{"compound": "ThMgAsN", "space_group": "P3m1, no. 156", "method": "r2SCAN", "formation energy per atom [eV per atom]": -1.38}
{"compound": "Te7S2(100)", "space_group": "C2, no. 5", "method": "r2SCAN+rVV10", "ionization potential (IP) [eV]": 5.19}
{"compound": "Rb2SnCl2F2", "space_group": "Pnma, no. 62", "method": "r2SCAN+rVV10", "pressure coefficient of the mean refractive index [10⁻³ per GPa]": 33.96, "largest stress-optical coefficient [per TPa]": 36.4, "maximum M2 (longitudinal acoustic mode) [10⁻¹⁵ s³/kg]": 43.97, "maximum Brillouin figure of merit n⁷p²/(ρv) [10⁻⁹ m² s/kg]": 331.9}
{"compound": "Zn2InNS2", "space_group": "Cmc21, no. 36", "method": "HSE06", "theoretical minimum direct band gap [eV]": 2.30, "theoretical SOC-corrected band gap [eV]": 2.30}
{"compound": "CuSi2O5", "space_group": "Pnma", "system": "temperature: 300", "method": "HSE06", "remark": "without scattering by spins", "phonon thermal conductivity in the direction of highest conductivity at 300 K from HSE06 Boltzmann transport calculations [W/m·K]": 6.33, "isotropic average of κl at 300 K in the absence of isotopic disorder (HSE06 Boltzmann transport calculation) [W/m·K]": 3.44, "a-axis lattice thermal conductivity at 300 K (BTE, HSE06) [W/m·K]": 1.12, "phononic thermal conductivity κph parallel to the crystallographic b axis at 300 K from the BTE at the HSE06 level [W/m·K]": 6.33, "phonon thermal conductivity along c at 300 K from Boltzmann transport calculations with the HSE06 hybrid functional [W/m·K]": 2.71}
{"compound": "HfZr2Pd", "space_group": "Cmcm, no. 63", "method": "PBEsol", "degree of current spin polarization (negative when minority-spin dominated) [%]": 0.00}
{"compound": "cubic BN", "method": "r2SCAN, harmonic", "lowest optical phonon frequency ω_opt(Γ) in r2SCAN (< 0 if imaginary) [1/cm]": 1044, "highest optical phonon frequency at the Gamma point calculated with r2SCAN without LO/TO splitting [1/cm]": 1044, "r2SCAN frequency of the softest cell-doubling mode (imaginary shown as negative) [1/cm]": 498, "largest imaginary phonon frequency (r2SCAN, given as negative, 0 if none) [1/cm]": 0, "maximum phonon wavenumber at the r2SCAN level [1/cm]": 1302, "average phonon frequency (r2SCAN) [1/cm]": 857, "measured": "highest zone-centre phonon 1054 cm⁻¹"}
{"compound": "Ca3BSb(100)", "space_group": "Pm-3m, no. 221", "method": "r2SCAN", "specific surface energy [J/m^2]": 0.64}
{"compound": "RaBeSiS4", "space_group": "I222, no. 23", "method": "HSE06", "theoretical minimum direct band gap [eV]": 4.55}
{"compound": "Sc2CS", "space_group": "R-3m, no. 166", "method": "r2SCAN", "formation energy per atom [eV per atom]": -1.55}
{"compound": "Sr(NH3)2Te", "space_group": "Fddd", "method": "r2SCAN+rVV10", "crystal density [g/cm³]": 2.81, "cohesion energy [eV per atom]": 3.47}
{"compound": "ordered Hg0.25Zn0.75Sb2(103)", "space_group": "P21, no. 4", "method": "r2SCAN+rVV10", "remark": "perhaps lowered by a distortion", "specific surface energy [J/m^2]": 0.51}
{"compound": "TaSi2(105)", "space_group": "I4/mmm, no. 139", "method": "PBEsol", "specific surface energy [J/m^2]": 2.28}
{"compound": "Mg30CdZnO32", "space_group": "P4/mmm, no. 123", "method": "Boltzmann equation in r2SCAN", "anisotropy factor κ_lat(max)/κ_lat(min) at T = 300 K from the BTE with the r2SCAN meta-GGA": 1.06, "smallest principal value of the lattice thermal conductivity tensor at 300 K calculated with the r²SCAN functional [W/m·K]": 20.4, "r2SCAN BTE mode-averaged phonon linewidth normalized by frequency at 300 K [%]": 0.94, "Tr(κL)/3 at 300 K from DFT (r2SCAN) and the Boltzmann transport equation [W/m·K]": 21.22}
{"compound": "HoBO3", "space_group": "R-3c", "method": "Boltzmann equation in r2SCAN", "coherence fraction κC/(κP + κC) at 300 K from r2SCAN BTE calculations [%]": 5.00, "anisotropy factor κ_lat(max)/κ_lat(min) at T = 300 K from the BTE with the r2SCAN meta-GGA": 1.03, "r2SCAN BTE phonon thermal conductivity κph in the direction of poorest heat conduction at 300 K [W/m·K]": 5.55, "r2SCAN BTE mode-averaged phonon linewidth normalized by frequency at 300 K [%]": 2.20, "Tr(κL)/3 at 300 K from DFT (r2SCAN) and the Boltzmann transport equation [W/m·K]": 5.60}
{"compound": "VO2", "space_group": "P21/c", "method": "r2SCAN", "formation energy per atom [eV per atom]": -2.61, "measured": "formation enthalpy -341.1 kcal/mol for V2O4 (α, 298 K)"}